Computed values

Calculations on Ag2FeO3 in C2/m with r2SCAN+U yield a mean atomic volume of 13 Å^3/atom.

With PBE0, we obtain for barium calcium carbonate (BaCa(CO3)2) in P321 a mean atomic volume of 13 Å^3/atom. Experiment gives BaCa(CO3)2 (P321) a volume of 13.41 Å³/atom (diffraction).

Calculations on CNb6Ta in Cm with r2SCAN+rVV10 yield a mean atomic volume of 16 Å^3/atom.

Calculations on face-centered cubic metallic rhodium with DFT (PBE) yield a mean atomic volume of 14 Å^3/atom. When it is measured, the volume is 13.75 Å³/atom (diffraction).

With r2SCAN+rVV10, we obtain for cobalt monoselenide (CoSe) in P63mc a mean atomic volume of 21 Å^3/atom. In the lab, CoSe (P63/mmc) shows a volume of 15.12 Å³/atom (diffraction).

With r2SCAN+rVV10, we obtain for Cs2Se7Sn3 in C2 a mean atomic volume of 34 Å^3/atom.

Calculations on BaF6Pb2 in P3 with HSEsol yield a mean atomic volume of 16 Å^3/atom.

Calculations on GaLaS5Sr2 in Fmmm with DFT (r2SCAN) yield a mean atomic volume of 24 Å^3/atom.

Calculations on Ag7Cr2F9 in P-3 with DFT (r2SCAN) yield a mean atomic volume of 15 Å^3/atom.

With DFT (r2SCAN), we obtain for FeH3Mn4 in C2/m a mean atomic volume of 9 Å^3/atom.

With DFT (r2SCAN), we obtain for Mn3Ni12Rh8B6 in Fm-3m a mean atomic volume of 11 Å^3/atom.

Calculations on Ca4Pb3Te2I10 in P-3m1 with r2SCAN+rVV10 yield a mean atomic volume of 39 Å^3/atom.